First-principles data

Li<sub>3</sub>Ga<sub>3</sub>SiTe<sub>4</sub>Se<sub>4</sub> (space group P2) | r2SCAN+rVV10 | bulk elastic modulus 33 GPa
In<sub>18</sub>MoN<sub>20</sub> (space group Pmn2<sub>1</sub>) | r²SCAN | bulk elastic modulus 127 GPa
AcCu<sub>3</sub> (space group R-3m) | r2SCAN+rVV10 | bulk elastic modulus 80 GPa
KRh<sub>2</sub>O<sub>4</sub> (space group Pmmn) | r²SCAN | bulk elastic modulus 84 GPa
La<sub>4</sub>Ni<sub>3</sub>Ir (space group P-3m1) | r²SCAN | bulk elastic modulus 35 GPa
Cu(NO<sub>3</sub>)<sub>2</sub> (space group Pmc2<sub>1</sub>) | r2SCAN+U+rVV10 | bulk elastic modulus 31 GPa
V2SiO4 (space group Fd-3m) | r²SCAN | bulk elastic modulus 207 GPa
ordered Ta<sub>1.25</sub>Nb<sub>0.75</sub>C (space group P3m1) | r²SCAN | bulk elastic modulus 259 GPa
NiAs-type TiAs | r2SCAN+rVV10 | bulk elastic modulus 128 GPa
Ti<sub>2</sub>Ir<sub>3</sub>O<sub>10</sub> (space group Cmmm) | r²SCAN | bulk elastic modulus 270 GPa
WNi6Sn (space group P21/m) | r²SCAN | bulk elastic modulus 217 GPa
Y<sub>6</sub>SiTe<sub>7</sub> (space group P-1) | r2SCAN+rVV10 | bulk elastic modulus 44 GPa
NiCo2Te6 (space group C2/m) | r²SCAN | bulk elastic modulus 72 GPa
Li<sub>2</sub>Ge(OH)<sub>6</sub> (space group P-3) | r2SCAN+rVV10 | bulk elastic modulus 48 GPa
Ag5Hf2F13 (space group C2/m) | r2SCAN+rVV10 | bulk elastic modulus 58 GPa
BaBe<sub>4</sub>SnO<sub>7</sub> (space group P6<sub>3</sub>mc) | r2SCAN+rVV10 | bulk elastic modulus 197 GPa
CuReO<sub>4</sub> (space group Cmcm) | r²SCAN | bulk elastic modulus 32 GPa; vs expt.: CuReO4 (I41cd): bulk modulus = 26 GPa (295 K, synchrotron X-ray diffraction in a diamond anvil cell with helium)
Ag4MoO5 (space group I-4) | r2SCAN+U | bulk elastic modulus 37 GPa
BaCaGeO<sub>4</sub> (space group Pnma) | r²SCAN | bulk elastic modulus 87 GPa
Cu<sub>2</sub>O (space group C2/m) | r2SCAN+U+rVV10 | bulk elastic modulus 83 GPa; vs expt.: Cu2O (cuprite, Pn-3m): bulk modulus = 110 GPa (low-temperature limit)
NaHf2N3 (space group Fddd) | r²SCAN | bulk elastic modulus 183 GPa
Ti<sub>33</sub>N<sub>38</sub> (space group P4/mmm) | r²SCAN | bulk elastic modulus 155 GPa
SrO (space group P6<sub>3</sub>/mmc) | r²SCAN | bulk elastic modulus 90 GPa; vs expt.: SrO (rock salt, Fm-3m): bulk modulus = 89.26 GPa (single crystal, 298 K, isothermal, ultrasonic pulse)
La<sub>2</sub>AcNi<sub>6</sub>B<sub>6</sub>C<sub>3</sub> (space group Immm) | r²SCAN | bulk elastic modulus 169 GPa